* SnTi$_{2}$ZrS$_{8}$ [P2]: rev-vdW-DF2 ΔH$_{f}$ -1.23 eV/atom
* CdMn$_{5}$Te [P4/mmm]: PBEsol density of states within about 0.4 eV of the Fermi energy 0.885 states/eV per atom, maximum spin magnetic moment on a single atom 3.120 μ_B
* cubic K$_{2}$SiF$_{6}$ [Fm$\bar{3}$m], +3% uniaxial strain along [111]: PBEsol (remark: without LO-TO splitting) maximum zone-center phonon frequency (no LO-TO splitting) 718 cm-1; vs experiment: unstrained K2SiF6 (cubic, Fm-3m): highest zone-centre phonon 722 cm⁻¹ (powder, infrared and INS)
* Ge$_{3}$As$_{4}$ [I$\bar{4}$3d], -1.6% biaxial strain in the (001) plane: PBEsol atomic volume 22.0 Å³ per atom
* ordered Sn$_{0.5}$Ge$_{0.5}$Se$_{0.5}$Te$_{0.5}$ [Pmm2], -0.75% biaxial strain in the (001) plane: PBEsol longest Te bond length in the first coordination shell 3.107 Å, strain perpendicular to the (001) plane 0.610 %
* GaLuO$_{3}$ [P6$_{3}$/mmc], +1% biaxial strain in the (0001) plane: LDA (remark: doubtful: it includes the strain energy of another functional's geometry) strain energy E$_{s}$ 3.585 meV atom⁻¹
* Al$_{2}$YN$_{3}$ [P3m1]: PBE atomic volume 13.0 Å³ per atom
* Ni$_{7}$Si$_{4}$ [P$\bar{6}$m2], +1% biaxial strain in the (0001) plane: WC density of states within about 0.4 eV of the Fermi energy 0.492 states/eV per atom
* LuLaCO [R3m], -3% uniaxial strain along [0001]: PBEsol average Poisson strain 0.883 %
* GeZr$_{2}$O$_{6}$ [C2]: PBEsol (remark: doubtful) harmonic average of the effective mass of holes over crystal directions 3.572 m0
* GeSi7 [Amm2], at 1.5 GPa: Tersoff (force field) (remark: without LO-TO splitting) maximum zone-center phonon frequency (no LO-TO splitting) 539 cm-1
* In$_{3}$BP$_{2}$As$_{2}$ [Pm]: PBE atomic volume 24.0 Å³ per atom